Calculated properties

Task: estimate the r2SCAN meta-GGA result for SnSb₂Te₄ (R3̄m, rhombohedral).
Answer: ΔHf -0.17 eV atom⁻¹
Measurements on SnSb2Te4 (R-3m) find a formation enthalpy of -143.6 kJ/mol (powder, 298 K, EMF of concentration cells).

Q: What does r²SCAN+U give for Ni2P2O7 (C2/m)?
A: The ΔHf is -2.09 eV atom⁻¹.